* LaYAl2O6 in Imm2, -1.6% uniaxial strain along [100]: PET-OMat-S (machine-learned potential) atomic volume 11 Å³ per atom
* W4IrPt3 in Fmm2, +0.8% uniaxial strain along [010]: GGA-PBEsol atomic volume 15 Å³ per atom
* B5NPAs3 in Imm2: GGA-PBEsol atomic volume 12 Å³ per atom
* Co2Cu5Al in R-3m, +1.5% [0001] uniaxial strain: EAM (force field) atomic volume 12 Å³ per atom
* AlB2-type plutonium diboride: LDA (remark: not the ground state) atomic volume 11 Å³ per atom; vs experiment: volume = 11.57 Å³/atom (diffraction)
* Nb2PtSi2 in Immm: PET-OMat-S (machine-learned potential) atomic volume 16 Å³ per atom
* tin ditelluride in P63/mmc: rVV10 atomic volume 33 Å³ per atom
* Hg7Ag2 in P-31m: HSE atomic volume 23 Å³ per atom
* Al3BAs3Sb in Amm2, -2% [001] uniaxial strain: GGA-PBEsol atomic volume 22 Å³ per atom
* TiRh in Pmma: GGA-PBEsol atomic volume 14 Å³ per atom; vs experiment: TiRh (P4/mmm): volume = 14.95 Å³/atom (diffraction)
* α-carbon tetrafluoride in C2/c, external pressure of 1 GPa: LDA atomic volume 10 Å³ per atom; vs experiment: CF4 (C2/c) at ambient pressure: volume = 13.32 Å³/atom (diffraction)
* ZrIr6Al in P4/mmm, -2% [001] uniaxial strain: r²SCAN atomic volume 15 Å³ per atom